HgIn (R-3m), Si substituting for In, under +2.4% of biaxial strain in the (0001) plane, 4% Si; r2SCAN; density of states within about 0.4 eV of the Fermi level 0.393 states/eV per atom
hexagonal close-packed yttrium, (10-10) surface plane, 9.3 Å thin film; PBE; density of states within about 0.2 eV of the Fermi level 1.964 states/eV per atom
MoTaSSe3 (P3m1), +1% biaxial strain in the (0001) plane; LDA (remark: doubtful); density of states within about 0.4 eV of the Fermi level 0.379 states/eV per atom
diamond (carbon), (111) surface plane, film thickness: 6.2 Å, termination: H; HSE06@PBE; ionization energy 4.42 eV
NaO2, (010) film, about 8 Å thick; r2SCAN; density of states within about 0.2 eV of the Fermi level 1.024 states/eV per atom
SnSi2N4 (P21/m), (010) surface plane, 7.6 Å thin film; PET-OMAD-S (machine-learned potential); surface energy 1.99 J/m2
Co3Ge2SeS (R3m); PBEsol; volume 13.7 Å³/atom
SnCSi10 (Pm); PBE; density 2.934 g/cm³; mean distance to the nearest neighbour 2.236 Å; mean distance from Sn to its 4 nearest neighbours 2.579 Å; mean distance from C to its 4 nearest neighbours 2.039 Å
Nb2Ta2C3N (P3m1); PET-OMat-S (machine-learned potential); shear modulus (Hill average) 137.8 GPa; Young's modulus (Hill average) 356.9 GPa; highest zone-centre vibration of the computed cell 713.1 cm⁻¹
copper(I) hydride (CuH) (P63mc), H_i (q = 0), supercell size: 48 atoms; PBEsol; largest shift of a host atom 0.376 Å
CuZnNi2 (Fm-3m); PBE (remark: doubtful: it includes the strain energy of another functional's geometry); energy of formation -0.10 eV/atom
AlInP2 (P3m1); HSE03; calculated band gap 2.01 eV; vs experimental value: In0.5Al0.5P (zincblende random alloy, F-43m): smallest direct gap = 2.6 eV (film, low-temperature optical absorption)
AlInCu2O4 (R-3m), V_Al (q = 0), 32-atom supercell, referenced to the pure elements; PBEsol; defect formation energy 8.90 eV
Pd2Ir2GeSi (P3m1), (11-20) surface plane, 4.1 Å thin film; PBE; work function 4.83 eV
Fe4Co3Pd (Im-3m); optB86b-vdW; largest spin moment on one atom 2.687 μB
Ru2N (R-3m); PBEsol; density of states within about 0.2 eV of the Fermi level 1.008 states/eV per atom; mean Fermi velocity 4.613 10⁵ m/s
CO2, (0001) film, about 8 Å thick, with Se for the outermost O; PBE+D3(BJ); calculated smallest direct gap 1.827 eV
Ru2TiTa, (110)-oriented film, ≈9 Å thick, Ru → Ni substitution at the outermost Ru sites; PBE; mean distance to the nearest neighbour 2.552 Å; height between the outermost atoms 6.587 Å; distance from a replaced site to the nearest atom of the rest of the film 2.466 Å
Ti3CN2 (P-3m1), (10-10) surface plane, 7.9 Å thin film; PBE; work function 3.90 eV
CoIrGe2 (P21), (100) surface plane, 4.7 Å thin film; PBEsol; surface energy 1.33 J/m2
Co4WTi (P-6m2); PBE (remark: doubtful); net moment 0.36 μB/atom
Cd2AsCl (P3m1), (11-20) surface plane, 8.8 Å thin film; PBEsol; mean distance to the nearest neighbour 2.554 Å; distance between the film's outermost nuclei 7.785 Å; shortest distance between two atoms 2.504 Å
GaAl2N3, (010) film, about 14 Å thick ({110} on the underlying cubic axes), with In for the outermost Al; HSE06@PBE; ionization energy 5.33 eV
manganese monosulfide (MnS) (I-4m2), Ga_Mn, 1 of 16 replaced; PET-OMat-S (machine-learned potential) (remark: doubtful); substitution energy -0.22 eV
hafnium ditelluride (HfTe2) (P-3m1), isolated sheet, 3L; vdW-DF-cx; work function 4.89 eV
Sn2CaBaO6 (Fm-3m); r2SCAN; elastic Debye temperature 555.2 K
Al3GaIn2P6 (Cm); GFN1-xTB (tight binding); volume 23.0 Å³/atom
BiSbSeTe2, Zn substituting for Sb in a sheet, 25% Zn; r²SCAN+D3(BJ) (remark: doubtful: the moment doesn't fit the electron count, so bands are partly filled on this k-mesh); calculated widest gap near the Fermi level 0.975 eV; calculated gap between filled and empty levels 0.000 eV
Ti5C2N3 (C2/m), P_C, 1 of 6 replaced; r²SCAN+D3(BJ)-ATM; density of states within about 0.4 eV of the Fermi level 0.338 states/eV per atom
4H-cadmium(II) iodide (P63mc); LDA; hole mass (harmonic mean over directions) 0.636 m_e
alpha-quartz germanium oxide (P3221); PBEsol; calculated band gap 3.38 eV; vs experimental value: band gap = 6.6 eV (hexagonal, quartz type)
Al12WNbTa2 (Pmmm), V_Ta (q = 0), 32-atom supercell, referenced to the pure elements; PBEsol; defect formation energy 1.89 eV